## KZnSb [P63/mmc, no. 194]
GGA-PBE results
volume: 32.4 A^3/atom
expt.: volume = 31.24 Å³/atom (diffraction)

## Rb3MnO3 [C2/m, no. 12]
r²SCAN results
crystal density: 4.28 g/cm3
formation energy with respect to competing phases: 37 meV/atom
cohesive energy E_c: 3.62 eV/atom

## Li2FeO3 [Cc, no. 9], double counting: following, kelvin: 600
PBEsol+DMFT at 600 K results
magnetic-ion share of the DOS at whichever edge of that gap has the smaller share: 47 %

## Ag2BiTeI3 [Cm, no. 8]
r2SCAN+D4 results
volume: 33.3 A^3/atom

## YNi4Si2 [I4/mcm, no. 140]
r²SCAN results
shear modulus μ: 45.6 GPa
Young's modulus: 126 GPa

## Cs2NiVCl6 [I4/mmm, no. 139]
GGA-PBE results
magnetic moment per atom: 0.00 μB per atom

## Nb2InC MAX phase [P63/mmc, no. 194]
r²SCAN results
volume: 15.8 A^3/atom

## InPO4·H2O [P-1, no. 2]
r2SCAN+rVV10 results
formation energy per atom: -1.91 eV/atom

## MgNi3B2 [P6222, no. 180]
GGA-PBE results
shear modulus μ: 86.6 GPa
Young's modulus: 226 GPa

## Sr3Cr10O16 [P21/m, no. 11]
r2SCAN+U results
crystal density: 5.40 g/cm3
formation energy with respect to competing phases: 139 meV/atom

## Y2NiPt [Pmc21, no. 26]
r²SCAN results
shear modulus μ: 26 GPa
Young's modulus: 72 GPa

## MnRuAs [P-62m, no. 189]
r2SCAN+rVV10 results
magnetic moment per atom: 1.37 μB per atom
expt.: saturation moment per atom = 1.32 μB (powder, saturation magnetization)